First-principles data

Rh2NiZn4 [I4/mmm] was studied in r2SCAN, where its E_form equals -0.36 eV/atom.
Within HSEsol, Zr3In2Zn [P4/mmm] is found to have an average volume per atom of 20.1 Å³/atom.
SrSnP [P4/nmm, tetragonal] was studied in PBEsol, where its electron-phonon resistivity at 300 K equals 35.6 μΩ cm.
WCo3Al2 [P4/mmm, tetragonal] (+0.75% isotropic strain within the (001) plane) was studied in PBEsol, where its lowest zone-center optical phonon frequency (negative if imaginary) equals 125.2 cm^-1.
D019 LaAl3 was studied in PBEsol, where its E_form equals -0.45 eV/atom. Experiment gives LaAl3 (P63/mmc) a formation enthalpy of -0.456 eV/atom (powder, direct calorimetry).
Ca2CdSO6 [R-3] was studied in RPA@r²SCAN, where its E_form equals -1.97 eV/atom.
Ga2GeSe [I-42d, tetragonal] was studied in r2SCAN, where its lowest zone-center optical phonon frequency (negative if imaginary) equals 69.68 cm^-1.
CdCN2 [R-3m, rhombohedral] was studied in r2SCAN, where its isotropic average of the lattice thermal conductivity tensor at 300 K equals 7.393 W/m-K and its average lattice thermal conductivity of the isotopically pure crystal at 300 K equals 7.459 W/m-K.
MgTiN2 [R-3m, rhombohedral] (at 4.5 GPa) was studied in HSE06, where its relative change in volume ΔV/V0 equals -1.907 %.
YNiGe2 [R-3m, rhombohedral] was studied in r2SCAN, where its calculated density equals 6.885 g cm⁻³, its mean distance to the closest neighbouring atom equals 2.546 Å, its lattice parameter along the a axis equals 3.969 Å, its length of lattice vector c equals 15.53 Å and its mean distance between the germanium site and the 6 closest atoms equals 2.605 Å.
Within PBEsol, ScPtRhZn [I-4m2] is found to have an average volume per atom of 14.9 Å³/atom.
MgCd2AsClI2 [Pm, monoclinic] was studied in r2SCAN, where its E_form equals -0.92 eV/atom.
Zn5S2SeTe2 [Cm, monoclinic] (-1% isotropic strain within the (001) plane) was studied in HSE06, where its lowest zone-center optical phonon frequency (negative if imaginary) equals 51.50 cm^-1.
Within SevenNet-0 (machine-learned potential), Al4AsTe3 [I4/mmm, tetragonal] is found to have a Voigt–Reuss–Hill shear modulus of 21.24 GPa, a Hill Young's modulus EH of 51.73 GPa, an elastic modulus C11 of 96.38 GPa, an elastic modulus C12 of -2.37 GPa, an elastic modulus C13 of 12.76 GPa and an elastic modulus C33 of 45.39 GPa.
Mg6TeS5 [P31m, trigonal] was studied in PBEsol (remark: doubtful), where its harmonic average of the effective mass of holes over crystal directions equals 0.777 m_0.
Within r2SCAN, BaGa2H2 [P-3m1, trigonal] is found to have an E_form of -0.55 eV/atom.